rhombohedral MgSe [R3m], +0.8% [1-100] uniaxial strain / r2SCAN / lowest zone-center optical phonon frequency (negative if imaginary) 52.83 cm⁻¹ / isotropic average of the lattice thermal conductivity tensor at 300 K 20.63 W/m-K / phonon thermal conductivity κph in the plane normal to c at 300 K 21.23 W/m-K / κph ∥ c at 300 K 19.44 W/m-K / isotropic average of the lattice thermal conductivity tensor at 300 K in the absence of isotopic disorder 22.80 W/m-K
rhombohedral CaO6TeZn2 [R3] / PBEsol / electron effective mass 0.31 m0
3R-Se2W / GFN1-xTB (tight binding) (remark: doubtful: it relaxed to a cell whose proportions differ from the given one's by over 8%) / atomic volume 18.7 A^3/atom; vs experiment: Se2W (P63/mmc): volume = 20.15 Å³/atom (diffraction)
trigonal AuInSb [P3m1] / r2SCAN / atomic volume 24.8 A^3/atom